At the PBE0 level, calcium tungstate (CaWO₄) (I4₁/a) shows a formation enthalpy of -2.68 eV atom⁻¹. In experiments on it, the formation enthalpy is -381.5 kcal/mol (298 K, hydrogen reduction equilibrium).
According to PBE+D3, elpasolite cesium sodium bismuth chloride has an a of 10.872 angstrom. Experiment gives it a = 10.839 Å (cubic double perovskite, single crystal, 300 K, X-ray diffraction).